trigonal ZnCd2Se3 (P3m1, #156) / HISS / calculated widest gap in the density of states around E_F: 2.027 eV / calculated electronic gap between occupied and empty levels: 2.027 eV; vs observed: ZnCd2Se3 (alloy, P63mc): band gap = 1.99 eV (295 K, photoluminescence)
hexagonal Al3Ir (P6_3/mmc, #194), Sb replacing Ir, dopant: Sb, 12.5% / DFT (r2SCAN) / N(E) within ~0.4 eV of E_F: 0.215 states/eV per atom
In4SeS3 (P1) / r2SCAN+D3(BJ) / average distance between S and its 3 nearest neighbours: 2.565 Å
trigonal Ga3InTe3Se (P3m1, #156), S replacing Se, substitution level 1/4 / CAM-B3LYP / calculated widest gap in the density of states around E_F: 3.487 eV / calculated electronic gap between occupied and empty levels: 3.487 eV
cubic InAgNi4 (F-43m, #216), Au replacing Ni, substitution level 1/16 / DFT-PBEsol (remark: not the ground state; doubtful) / ΔE_sub: 0.30 eV
tetragonal WTaSi4 (P4/mmm, #123), (110) surface, 4.6 Å slab / DFT-PBEsol / γ_surf: 2.39 J/m²
tetragonal CuRuCaSi2 (I-4m2, #119), (100) surface, 11.9 Å slab / hybrid DFT (HSE06) / vacuum work function: 3.95 eV
monoclinic Cd6S5Se (P2/m, #10), Br replacing Se, substitution level 1/4 / DFT-PBEsol / ΔE_sub: -0.77 eV